Calculated properties

A neutral tin-on-germanium antisite defect in Sn3GeSi2 in I-4m2 (supercell size: 30 atoms) was studied in r²SCAN, where its mean outward displacement of first-shell atoms from the defect site equals 0.128 angstrom and its maximum host-atom displacement equals 0.128 angstrom.

Within PET-MAD-S 1.6+D3(BJ) (machine-learned potential), Nb2Sn3S10 in C2/m is found to have a Voigt–Reuss–Hill shear modulus of 24.22 GPa, a Young's modulus E in the Hill approximation of 58.91 GPa and a ν_VRH of 0.216.

Measurements on Ti5Si4 (P41212) find a formation enthalpy of -707 kJ/mol (direct reaction calorimetry). Within PET-MAD-S 1.6 (machine-learned potential), Ti5Si4 in P4_12_12 is found to have a ΔE_f of -0.84 eV/atom.

A neutral nickel vacancy (14-fold site) in RuPt2Ni2Al5 in P4mm (supercell size: 40 atoms, reference: pure elements) was studied in r2SCAN+rVV10, where its defect formation enthalpy ΔH_f equals 1.36 eV.

Within SevenNet-0 (machine-learned potential), tritin tetroxide in Pbam (remark: doubtful: it relaxed to a cell whose proportions differ from the given one's by over 8%) is found to have a volume of 16.9 Å^3/atom.

Within r²SCAN, BaCaCu2Si2 in P-3m1 is found to have a volume of 22.5 Å^3/atom.

Within PBEsol, Cd substituting for Co in Y2CoNiB2N2 in P-4m2 (1 in 4) is found to have a N(E) within ~0.4 eV of E_F of 0.365 states/eV per atom.

Within MACE-MPA-0+D3(BJ) (machine-learned potential), a neutral bromine vacancy in Ga2Te2BrI in Cm (supercell size: 36 atoms, reference: pure elements) is found to have a defect formation enthalpy ΔH_f of 2.50 eV.

La2Ir3PdAl4 in P-4m2 was studied in r²SCAN, where its unit-cell parameter a equals 4.263 angstrom and its c equals 10.46 angstrom.

The (100) surface of MnFe2Ni3 in C2/m (t_film = 11.1 Å) was studied in PBEsol (remark: doubtful), where its surface energy σ equals 2.98 J/m^2.

Within r²SCAN, Cu6AlAg in Cmmm (remark: doubtful: the k-mesh, or the interpolation on it, may be too coarse) is found to have a N(E) within ~0.4 eV of E_F of 0.262 states/eV per atom and a ΔH_mix relative to Cu3Al (Immm) and Cu3Ag (Immm) of 5.023 meV atom⁻¹.

A neutral hydrogen interstitial defect in K2Mn3S4 in P2/c (supercell size: 36 atoms) was studied in r²SCAN (remark: not the ground state), where its maximum host-atom displacement equals 0.454 angstrom.

Within r2SCAN+SOC, the (001) surface of PtSbTe in P213 (13.1 Å film) is found to have a WF of 4.65 eV.

Within r2SCAN+D3(BJ)-ATM, gold at the scandium position in zircon-type scandium vanadate (substitution level 1/6) (remark: doubtful: it includes the strain energy of another functional's geometry) is found to have an energy of substitution of 11.84 eV.

In the lab, WIr (Pmma) shows a = 4.452, b = 2.76, c = 4.811 Å (diffraction, on the paper's own axes). B19 WIr in Pmma was studied in r²SCAN, where its unit-cell parameter a equals 4.466 angstrom, its b equals 2.769 angstrom, its c equals 4.835 angstrom, its mass per unit volume equals 20.88 g/cm³, its ⟨d_NN⟩ equals 2.727 angstrom and its average bond length from Ir to its 12 closest atoms equals 2.768 angstrom.

Within WC, a freestanding sheet of HfSnPtS6 is found to have a computed largest gap near E_F of 1.503 eV and a computed energy separation between the highest filled and lowest empty states of 1.503 eV.

Within mBEEF, CoNi3B4 in Cm is found to have a N(E) within ~0.4 eV of E_F of 0.357 states/eV per atom.

Measurements on Sr3Ti2O7 (I4/mmm) find a volume of 12.92 Å³/atom (diffraction). Ruddlesden–Popper Sr3Ti2O7 was studied in r²SCAN, where its volume equals 13.0 Å^3/atom.

The (11-20) surface of WMoCrC3 in P3m1 (7.1 Å film) was studied in r²SCAN, where its N(E) within ~0.2 eV of E_F equals 0.453 states/eV per atom.

A neutral Mg vacancy (site 3 of 3) in Mg3Cd3S2Te4 in P1 (36-atom cell, from the pure elements) was studied in r²SCAN, where its defect formation enthalpy ΔH_f equals 4.55 eV.

A neutral Ga vacancy (5-fold site) in YCu2Ga2 in P4/nmm (30-atom cell) was studied in BEEF-vdW, where its N(E) within ~0.4 eV of E_F equals 0.526 states/eV per atom.

NbMoO5 in P4/nmm was studied in MS0, where its volume equals 14.2 Å^3/atom.

Ca2MnBiO6 in C2/m was studied in r²SCAN, where its ΔE_f equals -2.26 eV/atom.

Within r²SCAN, lead at the gallium position in chromium gallium carbide MAX phase (dopant: Pb, 25%) is found to have a N(E) within ~0.4 eV of E_F of 0.556 states/eV per atom, a spin polarisation of the electronic states near the Fermi level of 20.64 %, a net μ_spin per cell of 11.44 μB and a maximum site-projected spin moment of 2.281 μB.